DFT results

According to r2SCAN, Ta<sub>2</sub>O<sub>5</sub> (I4<sub>1</sub>/amd) has a volume of 13.8 A^3/atom. When Ta2O5 (Pmmm) is measured, the volume is 12.73 Å³/atom (diffraction).